DFT results

## Hf2SnGeO8 (Pmmm)
MGGAC results
calculated widest band gap in the vicinity of the Fermi level: 2.629 eV
calculated highest occupied to lowest unoccupied eigenvalue gap: 2.629 eV

## chalcopyrite MgSiAs2 (I-42d), Mo substituting for Mg, 1 in 10
SCAN+rVV10 results
calculated widest band gap in the vicinity of the Fermi level: 0.667 eV
calculated highest occupied to lowest unoccupied eigenvalue gap: 0.667 eV
expt.: undoped MgSiAs2 (I-42d): band gap 1.83 eV

## Au3VSe4 (P-43m, no. 215)
HSE06 results
calculated widest band gap in the vicinity of the Fermi level: 1.252 eV
calculated highest occupied to lowest unoccupied eigenvalue gap: 1.252 eV

## Ag5SbS4 (Cmc2_1, no. 36), Pb(Sb) defect, 1 out of 4
PBEsol results
calculated widest band gap in the vicinity of the Fermi level: 0.523 eV
calculated highest occupied to lowest unoccupied eigenvalue gap: 0.000 eV
expt.: undoped Ag5SbS4 (stephanite, Cmc21): band gap 1.6 eV

## Ga5Al2As5Sb2 (P1, no. 1), neutral Al(As) defect (site 1 of 5), 28-atom simulation cell
r2SCAN results
calculated widest band gap in the vicinity of the Fermi level: 0.620 eV
calculated highest occupied to lowest unoccupied eigenvalue gap: 0.000 eV

## InGa2AlP4 (Amm2, no. 38), Sb(P) defect (site 6 of 6), 1 out of 16
HSE06 results
calculated widest band gap in the vicinity of the Fermi level: 1.925 eV
calculated highest occupied to lowest unoccupied eigenvalue gap: 1.925 eV

## wurtzite zinc selenide
HSE06 results
calculated widest band gap in the vicinity of the Fermi level: 2.573 eV
calculated highest occupied to lowest unoccupied eigenvalue gap: 2.573 eV
expt.: band gap 2.8 eV (wurtzite)

## Zr2TiGeO8 (C2/m, no. 12), neutral V(O) defect (next to 1 Ge and 2 Zr), 36-atom simulation cell
DD-RSH-CAM results
calculated widest band gap in the vicinity of the Fermi level: 4.083 eV
calculated highest occupied to lowest unoccupied eigenvalue gap: 4.083 eV

## BeAl2SiN4 (I-42m, no. 121), Zn(Al) defect, 1 out of 16
DSH results
calculated widest band gap in the vicinity of the Fermi level: 3.659 eV
net spin magnetisation per cell: 1 μB
maximum site-projected spin moment: 0.150 μB

## Na4AgCl5 (C2/m, no. 12)
DD-PBE0 results
calculated widest band gap in the vicinity of the Fermi level: 6.144 eV
calculated highest occupied to lowest unoccupied eigenvalue gap: 6.144 eV

## Pb2HfTiO6 (P-1, no. 2), Se(O) defect (site 6 of 6), 1 out of 24
r2SCAN+rVV10 results
calculated widest band gap in the vicinity of the Fermi level: 2.792 eV
calculated highest occupied to lowest unoccupied eigenvalue gap: 2.792 eV

## GaB2P2Sb (P3m1, no. 156), As(P) defect (next to 3 B and 1 Ga), 1 out of 8
LDA results
calculated widest band gap in the vicinity of the Fermi level: 0.233 eV
calculated highest occupied to lowest unoccupied eigenvalue gap: 0.233 eV

## RbSn2Cl5 (Fmmm), Au substituting for Sn, 1 in 8
HSE06 results
calculated widest band gap in the vicinity of the Fermi level: 2.716 eV
net spin magnetisation per cell: 1 μB
maximum site-projected spin moment: 0.237 μB

## In5Ga3P4As4 (R3m, no. 160), Si(P) defect (site 3 of 4), 1 out of 12
r2SCAN+D3(BJ) results
calculated widest band gap in the vicinity of the Fermi level: 0.308 eV
calculated highest occupied to lowest unoccupied eigenvalue gap: 0.000 eV

## Cd6S5Se (P31m, no. 157), neutral V(S) defect (site 2 of 2), 36-atom simulation cell
DD-RSH-CAM results
calculated widest band gap in the vicinity of the Fermi level: 2.887 eV
calculated highest occupied to lowest unoccupied eigenvalue gap: 2.887 eV

## strontium yttrium oxide (Fd-3m, no. 227), Lu(Y) defect, 1 out of 8
HSE06 results
calculated widest band gap in the vicinity of the Fermi level: 5.223 eV
calculated highest occupied to lowest unoccupied eigenvalue gap: 5.223 eV
expt.: undoped SrY2O4 (Pnma): band gap 6.1 eV (vacuum-ultraviolet reflectance)

## In7GaSe8, neutral V(Se) defect (site 1 of 4) in a sheet, 32-atom simulation cell
HSE06 results
calculated widest band gap in the vicinity of the Fermi level: 1.235 eV
calculated highest occupied to lowest unoccupied eigenvalue gap: 1.235 eV

## SiP, neutral P vacancy in a sheet, 64-atom cell
HSE06 results
calculated widest band gap in the vicinity of the Fermi level: 0.708 eV
calculated highest occupied to lowest unoccupied eigenvalue gap: 0.000 eV

## LiMoS2 (P-1, no. 2)
DD-RSH-CAM results
calculated widest band gap in the vicinity of the Fermi level: 1.630 eV
calculated highest occupied to lowest unoccupied eigenvalue gap: 1.630 eV

## Ba2ScAsO6 (Fm-3m), F substituting for O, 1 in 24
HSE06 results
calculated widest band gap in the vicinity of the Fermi level: 1.672 eV
calculated highest occupied to lowest unoccupied eigenvalue gap: 0.971 eV
net spin magnetisation per cell: 1 μB
maximum site-projected spin moment: 0.186 μB

## Ga2Si2O7 (P2_1/c, no. 14), Al(Ga) defect, 1 out of 8
evGW@r2SCAN results
calculated widest band gap in the vicinity of the Fermi level: 7.652 eV
calculated highest occupied to lowest unoccupied eigenvalue gap: 7.652 eV

## chalcopyrite zinc germanium phosphide (I-42d, no. 122), Ag(Zn) defect, 1 out of 10
r2SCAN results
calculated widest band gap in the vicinity of the Fermi level: 1.261 eV
calculated highest occupied to lowest unoccupied eigenvalue gap: 0.000 eV
expt.: undoped ZnGeP2 (I-42d): band gap 2.0 eV (single crystal, absorption edge and electroreflectance)

## La2WO6 (P2_1/c, no. 14), Cl(O) defect (site 2 of 3), dopant: Cl, 4.17%
r2SCAN+rVV10 results
calculated widest band gap in the vicinity of the Fermi level: 3.160 eV
calculated highest occupied to lowest unoccupied eigenvalue gap: 0.550 eV

## tetragonal CsAgCl2, neutral Cu(i) defect, 32-atom simulation cell
HSE06 results
calculated widest band gap in the vicinity of the Fermi level: 2.885 eV
maximum site-projected spin moment: 0.021 μB
expt.: undoped CsAgCl2 (Cmcm): band gap 4.17 eV (powder, UV-vis absorption)